BiSb (space group Fm$\bar{3}$m) by rSCAN (remark: doubtful) => mean density of states in a window of roughly ±0.2 eV centred on E$_{F}$ 0.178 states/eV per atom, avg. Fermi velocity v$_{F}$ 6.953 10⁵ m/s
PbZnSSe (space group P4/mmm) by MACE-MPA-0 (machine-learned potential) => atomic volume 23.8 A^3/atom
β-Ge$_{3}$N$_{4}$ (space group P6$_{3}$/m), (0001) in-plane biaxial strain of +1% by PBEsol (remark: doubtful) => hole effective mass (harmonic mean over directions) 3.772 m0, energy difference ΔE with respect to the unstrained lattice 2.770 meV atom⁻¹
Pb2Ge2Se2TeS (space group Pm) by HSE06@PBE => calculated min. direct gap 0.822 eV
GaAlCO (space group P3m1) by PBEsol => bulk modulus K 127 GPa
GaAl2B3N6 (space group P-6m2) by r²SCAN+D3(BJ) => hole effective mass (harmonic mean over directions) 0.530 m0
Na$_{4}$Mg$_{2}$SeS$_{3}$ (space group Fmm2), [010] axis strained by +4.5%, remaining dimensions unchanged by PET-OMat-S (machine-learned potential) => energy difference ΔE with respect to the unstrained lattice 7.713 meV atom⁻¹, uniaxial stress σ (positive in tension) 2.033 GPa
BaGeF$_{6}$ (space group R$\bar{3}$m), (0001) in-plane biaxial strain of +0.8% by HSE06 => calculated energy band gap 7.92 eV
MgZnO$_{2}$ (space group P3m1) by PBEsol => atomic volume 11.8 A^3/atom
GaAl$_{3}$N$_{4}$ (space group P$\bar{4}$m2), (110) in-plane biaxial strain of -3.6% by PBEsol => energy difference ΔE with respect to the unstrained lattice 26.14 meV atom⁻¹, mean biaxial stress (tension positive) -11.37 GPa
Pb2TiRuO6 (space group Fm-3m) by PBE => Fermi-level density of states 0.248 states/eV per atom, electron spin polarization in an energy window around E$_{F}$ -99.13 %, maximum local spin moment 1.056 Bohr magnetons
PtIrSi (space group F$\bar{4}$3m) by revPBE => calculated energy band gap 0.00 eV
CrTiCN (space group R3m), (0001) in-plane biaxial strain of +2% by WC (remark: not the ground state) => mean density of states in a window of roughly ±0.2 eV centred on E$_{F}$ 0.644 states/eV per atom, avg. Fermi velocity v$_{F}$ 2.789 10⁵ m/s, electron spin polarization in an energy window around E$_{F}$ 43.02 %, maximum local spin moment 1.774 Bohr magnetons
InAlO$_{3}$ (space group R3), (0001) in-plane biaxial strain of +1.5% by LDA => calculated min. direct gap 2.276 eV
Pb$_{2}$Hg$_{2}$S$_{3}$Se (space group P3m1) by PBEsol (remark: doubtful: the gap is so narrow that the bands may be inverted) => hole effective mass (harmonic mean over directions) 0.186 m0
Na$_{2}$SO$_{4}$-V, (001) in-plane biaxial strain of +3% by r²SCAN => a-axis length 6.012 Å, lattice parameter b 9.981 Å, unit-cell parameter c 12.09 Å, ρ$_{calc}$ 2.602 g/cm³, avg. NN distance r$_{NN}$ 1.716 Å, distance from sodium to the closest atom in its first coordination shell 2.298 Å [expt.: Na2SO4 (Fddd): a = 5.868, b = 9.829, c = 12.302 Å (diffraction, on the paper's own axes); unstrained Na2SO4 (Fddd): density 2.68 g/cm³ (anhydrous)]
L10 NiFe, (001) in-plane biaxial strain of +1% by PW91 => mean density of states in a window of roughly ±0.2 eV centred on E$_{F}$ 0.646 states/eV per atom, avg. Fermi velocity v$_{F}$ 4.465 10⁵ m/s, electron spin polarization in an energy window around E$_{F}$ -47.85 %, maximum local spin moment 2.683 Bohr magnetons [expt.: unstrained Fe0.5Ni0.5 (alloy, Fm-3m): ordered moment 2.54 μB (single crystal, for Fe, 300 K, disordered, neutron scattering)]
WO3 (space group P4/nmm), +1.5% biaxial strain in the (001) plane, other dimensions held by PBEsol => energy difference ΔE with respect to the unstrained lattice 10.12 meV atom⁻¹, mean biaxial stress (tension positive) 8.018 GPa
WZrN$_{2}$ (space group Pmma), with the lattice vectors of WMoN$_{2}$ by optB88-vdW => mean density of states in a window of roughly ±0.2 eV centred on E$_{F}$ 0.249 states/eV per atom
LiAgF$_{2}$ (space group R$\bar{3}$m), uniaxially strained by -1% along [1$\bar{1}$00] by PBE => average Poisson strain 0.221 %
TaW2 (space group Fmmm), +2.4% uniaxial strain along [001], other dimensions held by PBE => mean density of states in a window of roughly ±0.2 eV centred on E$_{F}$ 0.463 states/eV per atom, avg. Fermi velocity v$_{F}$ 7.416 10⁵ m/s
InAlAsSb (space group R3m) by PBE => E$_{f}$ -0.18 eV per atom
Ti (space group Im-3m) by PBE (remark: doubtful: the cell is unstable against strain in DFT) => elastic constant C$_{11}$ 90.65 GPa, elastic constant C$_{12}$ 113.7 GPa, elastic constant C$_{44}$ 40.52 GPa
wurtzite BP, under biaxial strain of +1% in the (0001) plane, other dimensions fixed by LDA => hole effective mass (harmonic mean over directions) 0.372 m0, energy difference ΔE with respect to the unstrained lattice 3.372 meV atom⁻¹, mean biaxial stress (tension positive) 4.680 GPa